r2SCAN gives Mn$_\text{In}$ (site 2 of 2) in InSb-IV (space group Cmcm, orthorhombic) (1/12 substitution) a spin polarization around the Fermi energy of 1.04 %, a total spin magnetic moment of the cell of 4.705 μB and a maximum local spin moment of 4.549 μB. r²SCAN+rVV10 gives the (101) surface of Fe4Rh5Cu (space group P4/mmm) (11.7 Å film) a net magnetization of 1.88 Bohr magnetons per atom. PBEsol predicts that Pb$_\text{Sn}$ in Ti$_2$SnN (space group P6$_3$/mmc, hexagonal) (1/8 substitution) has a substitution energy of 0.70 eV. HSE06 gives the (110) surface of MgCd2Se3 (space group C2/m) (11.2 Å film) a calculated lowest direct band-gap energy E$_{dir}$ of 1.626 eV. r²SCAN+D3(BJ) gives Ca$_2$SOCl$_2$ (space group C2, monoclinic) a volume of 22.3 A^3/atom. LDA gives ZrNiCu$_4$ (space group F$\bar{4}$3m, cubic) an electronic DOS in a window of about ±0.4 eV centered on the Fermi energy of 0.501 states/eV per atom. HSE06 gives BaI$_4$ (space group P$\bar{1}$, triclinic) a calculated E$_g$ of 2.45 eV. r²SCAN+D3(BJ) gives ordered InSbS$_{1.5}$Te$_{1.5}$ (space group R3m, rhombohedral) a unit-cell edge length a of 4.046 Å and a lattice constant c of 57.61 Å. HSE06 predicts that BaZnSn$_2$(001) surface (space group Cmcm, orthorhombic) (4.7-Å-thick slab) (remark: doubtful: it includes the strain energy of another functional's geometry) has a γ$_{surf}$ of 0.59 J m⁻². PBEsol gives C$_\text{i}^{×}$ in Ti$_2$TaFe (space group P4/mmm, tetragonal) (32-atom supercell) an electronic DOS in a window of about ±0.4 eV centered on the Fermi energy of 0.803 states/eV per atom. r²SCAN0 gives In$_3$PAs$_2$ (space group Pm, monoclinic) a calculated largest E$_g$ near the Fermi energy of 1.651 eV and a calculated energy of the lowest unoccupied state relative to the highest occupied state of 1.651 eV. As measured, In3PAs2 (alloy, F-43m) has a band gap of 0.7 eV (0 K, transmission edge and photoluminescence). PBEsol+U gives V$_\text{Cu}^{×}$ in LiSr$_2$CuO$_4$ (space group P4/mmm, tetragonal) (32-atom supercell) (remark: doubtful: the moment doesn't fit the electron count, so bands are partly filled on this k-mesh) a total spin magnetic moment of the cell of 2.778 μB and a maximum local spin moment of 0.408 μB.